{"formula": "monoclinic V2Sb2Fe2O9", "sg": "P21/c, monoclinic", "xc": "PBE+U", "cell parameter a [Å]": 6.146, "lattice parameter b [Å]": 8.410, "unit-cell edge length c [Å]": 8.114, "conventional-cell β [°]": 90.10}
{"formula": "monoclinic CeCu3GaAl", "sg": "P2/m, monoclinic", "xc": "LDA", "min. Al–1NN distance [Å]": 2.495, "d_max from Al to its first coordination shell [Å]": 2.601}
{"formula": "trigonal palladium thiophosphate", "sg": "P-3m1, trigonal", "xc": "PBE+D3(BJ)", "cell parameter a [Å]": 6.790, "unit-cell edge length c [Å]": 7.258, "density [g cm⁻³]": 3.655, "average distance from each atom to its closest neighbor [Å]": 2.111, "min. P–1NN distance [Å]": 1.915, "d_max from P to its first coordination shell [Å]": 2.125, "observed": "a = 6.836, c = 7.239 Å (trigonal, single crystal)"}
{"formula": "L12 PtCu3", "xc": "r²SCAN", "formation energy per atom [eV/atom]": -0.16, "observed": "formation enthalpy = -43.2 kJ/mol"}
{"formula": "In6As5Sb", "sg": "Pm", "xc": "PET-MAD-S 1.6 (machine-learned potential)", "θ_D^el [K]": 218.4}
{"formula": "orthorhombic NbMoAs2", "sg": "Pmm2, orthorhombic", "case": "+3% biaxial strain in the (010) plane", "xc": "revTPSS", "calculated bandgap energy [eV]": 0.00}
{"formula": "orthorhombic Co4Pd3Ni", "sg": "Amm2, orthorhombic", "xc": "EAM (force field)", "min. optical phonon freq. at Γ (imag. as negative) [cm^-1]": 98.75}
{"formula": "BaCaSn2O6", "sg": "P4/mmm", "xc": "PBEsol", "volume per atom [Å^3/atom]": 13.6}